Formula  Symmetry  Case  Method  Result  measured
Nd2Ni5Pb  Cmcm  -  DFT (PBE)  cell length a 4.161 Å; length of lattice vector b 15.51 Å; c lattice constant 8.957 Å  -
AlB4P5  R3m  -  DFT (PBE)  mass per unit volume 2.812 g/cm³; mean NN distance 2.003 Å; cell length a 3.314 Å; c lattice constant 41.92 Å; average distance from the P site to its first coordination shell 2.005 Å  -
Ag6GaSb  P-6m2  -  PET-OMAD-S (machine-learned potential)  formation energy 0.01 eV atom⁻¹  -
Ti2N2O  Cmc21  -  PBE0  calculated band gap 4.01 eV  -
Ir2PtCuAl8  C222  +1.2% uniaxial strain along [001]  DFT (PBEsol)  first-shell Pt bond distance (max.) 2.609 Å; average transverse strain -0.386 %  -
ScVAs2  R-3m  +0.8% biaxial strain in the (0001) plane  DFT (PBEsol)  cell length a 3.750 Å; c lattice constant 17.60 Å; mass per unit volume 5.711 g/cm³; mean NN distance 2.581 Å; shortest V–neighbor distance in the first coordination shell 2.545 Å; first-shell V bond distance (max.) 2.545 Å  -
ScSbSe2Te  -  atomically thin sheet, +0.5% biaxial strain in its plane  HSE06 hybrid DFT  calculated minimum direct energy gap 1.125 eV  -
MnFeNi  P3m1  -  SevenNet-0 (machine-learned potential)  V/N 10.6 Å^3/atom  -
MnO  C2/m  -  DFT-LDA  calculated band gap 0.00 eV  MnO (Fm-3m): band gap = 4.1 eV (powder, O K-edge x-ray emission and absorption)
tetragonal GeO2  -  -  DFT (PBEsol)  static dielectric constant 13.9  static permittivity = 14.5 (single crystal, in the basal plane, infrared reflectance)
Nb2CSn MAX phase  P63/mmc  -  PET-OMAD-S (machine-learned potential)  V/N 15.5 Å^3/atom  -
Ni3GeSi  Cmcm  +4.5% shear strain between [001] and [100]  DFT-LDA  DOS near EF (about ±0.2 eV) 0.404 states/eV per atom  -